{"compound": "Ag2RhZr (1 0 0)", "space_group": "I4/mmm", "system": "5.7 Å film", "method": "HSEsol", "calculated Eg [eV]": 0.00}
{"compound": "Co5Fe3 (11-20)", "space_group": "P3m1", "system": "4.9 Å film", "method": "hybrid DFT (HSE06)", "calculated Eg [eV]": 0.00}
{"compound": "PdRbCsS2 (1 0 0)", "space_group": "Imm2", "system": "11.0 Å film", "method": "DFT (r2SCAN)", "calculated Eg [eV]": 0.56}
{"compound": "Zn2MnN3 (1 0 0)", "space_group": "Cmc21", "system": "9.4 Å film", "method": "WC", "remark": "not the ground state", "calculated Eg [eV]": 0.00}
{"compound": "WCr3", "system": "(110) film, about 8 Å thick", "method": "DFT (PBEsol)", "calculated Eg [eV]": 0.00}
{"compound": "NiPt2Co (1 1 0)", "space_group": "Pmm2", "system": "4.3 Å film", "method": "hybrid DFT (HSE06)", "calculated Eg [eV]": 0.00}
{"compound": "dibarium nitride (Ba2N)", "space_group": "R-3m", "method": "SOGGA", "calculated Eg [eV]": 0.00, "measured": "band gap 0 eV (metallic, no gap)"}
{"compound": "ScGeTe", "system": "film with its surfaces parallel to the (100) planes, about 10 Å thick (on the ordered crystal's own axes), with S for the outermost Te", "method": "hybrid DFT (HSE06)", "calculated Eg [eV]": 0.00}
{"compound": "Ga2Co2Sr (1 0 0)", "space_group": "P4/nmm", "system": "10.4 Å film", "method": "PBEsol+DMFT", "calculated Eg [eV]": 0.00}
{"compound": "Cd3Se2Te (0 1 0)", "space_group": "Imm2", "system": "13.2 Å film", "method": "EV93", "calculated Eg [eV]": 1.40}
{"compound": "rubidium metaphosphate (RbPO3)", "space_group": "P21/c", "system": "(0 0 1) face, 12.0 Å film", "method": "hybrid DFT (HSE06)", "calculated Eg [eV]": 6.46}
{"compound": "Pt2NiCoFe12", "space_group": "I4/mmm", "method": "DFT (PBEsol)", "calculated Eg [eV]": 0.00}